{"formula": "Al10Si2P7", "sg": "I-4m2", "xc": "DFT (r2SCAN)", "V/N [Å³/atom]": 20}
{"formula": "In4Se3S2", "sg": "C2/m", "xc": "r2SCAN+rVV10", "V/N [Å³/atom]": 24}
{"formula": "LaAlN2 (lanthanum aluminum nitride)", "sg": "Pbca", "xc": "hybrid DFT (HSE06)", "V/N [Å³/atom]": 15}
{"formula": "AgCuRh2O4 (silver copper rhodium oxide)", "sg": "R-3m", "xc": "r2SCAN+U", "V/N [Å³/atom]": 12}
{"formula": "aluminium oxide", "sg": "C2/m", "xc": "DFT (r2SCAN)", "V/N [Å³/atom]": 13, "observed": "Al2O3 (R-3c): volume 8.47 Å³/atom (diffraction)"}
{"formula": "yttrium molybdate", "sg": "P-1", "xc": "DFT (r2SCAN)", "V/N [Å³/atom]": 13, "observed": "Y2Mo3O12 (P-421m): volume 16.54 Å³/atom (293 K, diffraction)"}
{"formula": "AgPa3N4SeS", "sg": "R3m", "xc": "hybrid DFT (HSE06)", "V/N [Å³/atom]": 17}
{"formula": "VMoH4 (vanadium molybdenum hydride)", "sg": "P4/mmm", "xc": "DFT (r2SCAN)", "V/N [Å³/atom]": 7}
{"formula": "FeNi2", "sg": "Immm", "xc": "DFT (r2SCAN)", "V/N [Å³/atom]": 11}
{"formula": "monoclinic calcium ferrate(IV)", "xc": "hybrid DFT (HSE06)", "V/N [Å³/atom]": 11}
{"formula": "SnIrTe (tin iridium telluride)", "sg": "P2_13", "xc": "r2SCAN+rVV10", "V/N [Å³/atom]": 22}
{"formula": "Ta-Os-Ir-Zn compound Ta2Os3IrZn2", "sg": "P-4m2", "xc": "DFT (r2SCAN)", "V/N [Å³/atom]": 15}